{"compound": "Al4P3As", "space_group": "P-4m2, #115", "system": "-1% biaxial strain in the (001) plane", "method": "DFT-PBEsol", "calculated min. direct gap [eV]": 1.373}
{"compound": "Mg2TiO4", "space_group": "C2/m, #12", "system": "on the lattice of Mg2HfO4", "method": "SCAN+rVV10", "calculated min. direct gap [eV]": 2.940}
{"compound": "Mg2Cd5STe6", "space_group": "R3m, #160", "system": "+2.4% biaxial strain in the (0001) plane, other dimensions held", "method": "GW (G₀W₀@r²SCAN)", "calculated min. direct gap [eV]": 1.343}
{"compound": "NaAg3ZrSe4", "space_group": "P-43m, #215", "method": "GW (G₀W₀@HSE06)", "calculated min. direct gap [eV]": 2.920}
{"compound": "AgNaSn2Cl6", "space_group": "R3, #146", "method": "WC", "calculated min. direct gap [eV]": 2.976}
{"compound": "BaPbWO6", "space_group": "P312, #149", "system": "at 2 GPa", "method": "HISS", "calculated min. direct gap [eV]": 3.359}
{"compound": "InGa5P4As2", "space_group": "P1, #1", "method": "DFT-PBEsol", "calculated min. direct gap [eV]": 0.961}
{"compound": "LuCN2F", "space_group": "Cmcm", "system": "on the lattice of LaCN2F", "method": "DFT-HSE06", "calculated min. direct gap [eV]": 4.629}
{"compound": "Cd3Zn2Te5", "space_group": "R3m, #160", "system": "-1.5% uniaxial strain along [11-20]", "measured": "Zn0.40Cd0.60Te (alloy, F-43m): band gap 1.84 eV (film, 4.5 K, exciton photoluminescence plus binding energy)", "method": "DFT-PBEsol", "calculated min. direct gap [eV]": 0.630}
{"compound": "scheelite-type LuVO4", "space_group": "I4_1/a, #88", "measured": "LuVO4 (I41/amd): band gap 3.87 eV (luminescence excitation spectra)", "method": "TPSSh", "calculated min. direct gap [eV]": 3.571}
{"compound": "Al5P3As2", "space_group": "R3m, #160", "system": "+1.2% biaxial strain in the (0001) plane", "method": "SCAN0", "calculated min. direct gap [eV]": 3.970}
{"compound": "Al3B2As5", "space_group": "R3m, #160", "system": "+1.2% biaxial strain in the (10-10) plane", "method": "LAK", "calculated min. direct gap [eV]": 0.911}